Within r²SCAN, AuLa<sub>2</sub>LiO<sub>2</sub>Te<sub>2</sub> [P-4m2] is found to have a hole eff. mass (directional harmonic avg.) of 0.435 m0.
AlBiTe2 [C2/c] was studied in r²SCAN, where its average nearest-neighbor distance at the 3-coordinate Te site equals 2.767 angstrom.
Ni<sub>2</sub>PdRu [P4/mmm] was studied in HSE (remark: doubtful: a missing or small moment may come from starting with too little spin, or none), where its formation energy equals 0.36 eV per atom.
CH<sub>3</sub>Cl [Cmc2<sub>1</sub>] (external pressure of 1.5 GPa) was studied in HSE06+D3 (remark: without LO-TO splitting), where its highest-frequency Γ mode without LO–TO splitting equals 3204 1/cm.
HfAl<sub>2</sub>MgO<sub>6</sub> [R3] was studied in SevenNet-l3i5 (machine-learned potential), where its atomic volume equals 10.0 Å3/atom.
Hg<sub>2</sub>Mg<sub>3</sub>Se<sub>3</sub>Te<sub>2</sub> [Cm] was studied in GW (G₀W₀@PBEsol), where its computed direct gap E<sub>g</sub>,dir equals 1.130 eV.
CdMg<sub>2</sub>O<sub>3</sub> [P-3m1] (+1.6% biaxial strain parallel to (10-10)) was studied in r²SCAN, where its c equals 7.834 angstrom, its crystal density equals 5.368 g cm⁻³, its mean nearest-neighbour distance equals 2.149 angstrom, its minimum first-shell distance around Cd equals 2.337 angstrom, its maximum distance from Cd to its first-shell neighbors equals 2.358 angstrom and its (10-10) out-of-plane strain equals -1.002 %.
Within HSE06+D3(BJ), ZnN<sub>6</sub> [P2<sub>1</sub>/c] (-1% biaxial strain parallel to (001)) is found to have a computed band gap of 4.91 eV.
AgY<sub>2</sub>In [P4/mmm] was studied in r²SCAN+SOC, where its computed band gap equals 0.00 eV.
Within HSE, Ba<sub>3</sub>BrCl<sub>5</sub> [Amm2] (remark: doubtful: it includes the strain energy of another functional's geometry) is found to have a formation energy of -2.68 eV per atom.
Sc<sub>2</sub>SbAsO<sub>6</sub> [R3m] was studied in r²SCAN, where its atomic volume equals 14.7 Å3/atom.
HfZr5N6 [P4/mmm] was studied in HSE03+SOC, where its density of states within about 0.4 eV of the Fermi energy equals 0.285 states/eV per atom.
Within r²SCAN, Al<sub>3</sub>Ta<sub>2</sub> [P4/m] is found to have a density of states within about 0.2 eV of the Fermi energy of 0.406 states/eV per atom.
Within PET-OMat-S (machine-learned potential), Zn<sub>2</sub>NaKAs<sub>2</sub> [P-3m1] (remark: without LO-TO splitting) is found to have a highest-frequency Γ mode without LO–TO splitting of 234 1/cm.
Within LDA, Fe<sub>2</sub>Pb<sub>2</sub>OS<sub>2</sub>F<sub>2</sub> [I4/mmm] (-3% biaxial strain parallel to (001)) is found to have a density of states within about 0.2 eV of the Fermi energy of 0.615 states/eV per atom, a spin polarization near the Fermi level of -37.93 % and a largest atomic spin magnetic moment of 2.901 μ_B.
NbAgCoNi3 [R3m] was studied in r²SCAN, where its atomic volume equals 12.4 Å3/atom.
Measurements on unstrained YOF (R-3m) find a band gap of 7.2 eV (powder). tetragonal YOF (+3% shear deformation between [110] and [001]) was studied in CAM-B3LYP, where its computed band gap equals 9.66 eV.
AlMnO<sub>3</sub> [R-3] was studied in LDA (remark: not the ground state), where its density of states within about 0.2 eV of the Fermi energy equals 0.690 states/eV per atom, its spin polarization near the Fermi level equals 74.85 % and its largest atomic spin magnetic moment equals 3.603 μ_B.
inverse perovskite AlSc<sub>3</sub>C was studied in PET-OMAD-S (machine-learned potential), where its isotropic shear modulus μ (Hill approximation) equals 81.84 GPa, its E<sub>VRH</sub> equals 191.7 GPa, its elastic stiffness c11 equals 217.5 GPa, its elastic stiffness c12 equals 36.97 GPa, its elastic stiffness c44 equals 76.65 GPa and its Poisson's ratio (Voigt–Reuss–Hill average) equals 0.171.
SnAl<sub>2</sub>Rh<sub>2</sub> [P-3m1] (keeping the Rh<sub>2</sub>In<sub>2</sub>Sn lattice) was studied in PET-OMat-S (machine-learned potential) (remark: without LO-TO splitting), where its highest-frequency Γ mode without LO–TO splitting equals 217 1/cm.
Within GGA-PBEsol, PbSn<sub>2</sub>Si<sub>5</sub> [P-42m] (-2.25% strain along [001], no Poisson relaxation) is found to have a density of states within about 0.2 eV of the Fermi energy of 0.027 states/eV per atom, a strain energy E<sub>s</sub> of 4.122 meV per atom and a uniaxial stress (tension positive) of -2.316 GPa.
Within HSE, LiHSe [Amm2] is found to have a computed band gap of 2.77 eV.
Within GGA-PBEsol, ZnPdPtTi [I-4m2] (keeping the ScPtPdZn lattice) is found to have a ρ(300 K) of 62.6 uOhm cm.
Pd2CuAl [P4/mmm] was studied in HSE, where its computed band gap equals 0.00 eV.
AlGa<sub>3</sub>P<sub>2</sub>Sb<sub>2</sub> [Cmm2] was studied in B3LYP, where its transverse acoustic velocity v<sub>T</sub> in polycrystalline form equals 3.081 km s⁻¹ and its Debye temperature from elastic wave velocities equals 344.6 K.
Within r²SCAN, BaTe<sub>3</sub> [Cmcm] is found to have an isotropic shear modulus μ (Hill approximation) of 6.79 GPa, an E<sub>VRH</sub> of 17.90 GPa, a Poisson's ratio (Voigt–Reuss–Hill average) of 0.317, a speed of sound (longitudinal, polycrystalline) of 2.216 km s⁻¹, a transverse acoustic velocity v<sub>T</sub> in polycrystalline form of 1.146 km s⁻¹ and a Debye temperature from elastic wave velocities of 110.1 K.
Na<sub>2</sub>RbCsSe<sub>2</sub> [P4mm] was studied in PET-OMat-S+D3(BJ) (machine-learned potential) (remark: without LO-TO splitting), where its highest-frequency Γ mode without LO–TO splitting equals 197 1/cm.
Sr2Ga2O5 [C2/m] was studied in PET-OMat-S (machine-learned potential), where its atomic volume equals 14.1 Å3/atom.
Within GGA-PBEsol, BeCaSbH [P3m1] is found to have a min. optical phonon freq. at Γ (imag. as negative) of 156.4 1/cm, an orientationally averaged electronic relative permittivity ε<sub>r</sub>,∞ of 10.62, a static refractive index n(0) averaged over directions of 3.258 and an optical birefringence (extraordinary minus ordinary) of -0.316.
ordered In<sub>0.5</sub>Al<sub>0.5</sub>Cl<sub>3</sub> [C2] (-0.5% biaxial strain parallel to (001)) was studied in PET-MAD-S 1.6+D3(BJ) (machine-learned potential), where its strain energy E<sub>s</sub> equals 0.307 meV per atom and its ⟨σ<sub>∥</sub>⟩ (tension positive) equals -0.405 GPa.
Within GGA-PBEsol, Rh<sub>9</sub>V<sub>2</sub>Ti [P-3m1] is found to have a density of states within about 0.4 eV of the Fermi energy of 0.704 states/eV per atom.
Within HSE, Na2YBiO4 [P2/m] (at 2.5 GPa) is found to have an atomic volume of 14.0 Å3/atom.